First-principles data

ordered Zr0.75Ti0.25C [Pm-3m, #221] | r2SCAN | theoretical energy gap 0.00 eV
TiW4C5 [Amm2, #38] | r2SCAN | V/N 10.5 A^3/atom
Sr3As4 [Fdd2, #43] | r2SCAN+rVV10 | ionisation energy of a hydrogen-like donor 26.1 meV | donor Bohr radius 17.7 angstrom | total (electronic + ionic) dielectric constant ε0 for screening of a point charge 15.5
FeCo2BeSi2 [Cmmm, #65], (151) slab | r2SCAN | surface energy per unit area 2.25 J m-2
KTaN2 [Pbca, #61] | HSE06 | theoretical energy gap 3.75 eV [expt.: band gap 2.5 eV (powder, diffuse reflectance)]
Ni5Si4 [P2_1/m, #11], (101) slab, spin-paired calculation | r2SCAN | surface energy per unit area 2.05 J m-2
NiRh3O8 [Pmmm, #47], neutral O vacancy (V_O), O-rich | r2SCAN | formation energy 0.92 eV
Lu4GaTe3 [P2/c, #13] | r2SCAN | K0 62 GPa
CaYAlTiO6 [Pc] | r2SCAN (remark: without LO-TO splitting) | maximum zone-center phonon frequency (no LO-TO splitting) 775 cm⁻¹
SrCaLaBiO6 [Pc, #7] | r2SCAN | net spin moment 0.00 μB/atom
RbMoO3 [Pm-3m, #221], compare: mixture | LDA | DFT-LDA atomic volume 12.00 A^3/atom | LDA formation energy -2.349 eV per atom
InAlS3 [P6_1, #169], (10-10) slab | r2SCAN | surface energy per unit area 0.53 J m-2